SCAN run on 3C-SiC in F-43m, +3% biaxial strain in the (110) plane finished: theoretical Eg^dir = 4.592 eV [measured: unstrained SiC (cubic, F-43m): smallest direct gap 6.0 eV (300 K)]
DFT (LDA) run on AlScN2 in R-3m finished: theoretical Eg^dir = 2.477 eV
WC run on LiKTe in P4/nmm finished: theoretical Eg^dir = 2.447 eV
GW (G0W0 from PBE) run on ZnSr2N2 in I4/mmm finished: theoretical Eg^dir = 1.679 eV
GW (G0W0 from PBE) run on CuAu-ordered AlGaN2, +1% biaxial strain in the (001) plane, other dimensions held finished: theoretical Eg^dir = 4.133 eV
DFT-PBEsol run on HfSiC2 in P3m1, -2.4% uniaxial strain along [1-100], other dimensions held finished: theoretical Eg^dir = 1.176 eV
WC run on Al2GaP3 in I-4m2 finished: theoretical Eg^dir = 1.728 eV
B3LYP run on 2H-germanium carbide, +2% biaxial strain in the (0001) plane, other dimensions held finished: theoretical Eg^dir = 4.102 eV
HSE06@PBE run on zinc-blende gallium nitride finished: theoretical Eg^dir = 3.024 eV [measured: band gap 3.27 eV (sphalerite)]
HSE06@PBE run on potassium tantalate (KTaO3) in Pm-3m, -1.5% uniaxial strain along [001] finished: theoretical Eg^dir = 4.555 eV [measured: unstrained KTaO3 (Pm-3m): smallest direct gap 4.15 eV (295 K, spectroscopic ellipsometry)]
DFT-PBE run on CuAu-ordered Ga2PAs in P-4m2, +2.25% biaxial strain in the (001) plane finished: theoretical Eg^dir = 0.808 eV [measured: GaP0.5As0.5 (alloy, F-43m): smallest direct gap 2.04 eV (polycrystal, 1e+17 carriers per cm³, 300 K, electroreflectance)]
GW (G0W0 from PBE) run on antifluorite lithium sulfide in Fm-3m, +3% biaxial strain in the (110) plane finished: theoretical Eg^dir = 5.697 eV
DFT-PBEsol run on CdZnS2 in P-4m2 finished: theoretical Eg^dir = 1.361 eV
HSE06@PBE run on vacancy-ordered double perovskite rubidium hexabromostannate finished: theoretical Eg^dir = 2.301 eV
DFT-PBEsol run on antifluorite lithium selenide, at 2 GPa finished: theoretical Eg^dir = 3.513 eV
DFT-PBEsol run on Al2GaAs3 in P3m1 finished: theoretical Eg^dir = 1.054 eV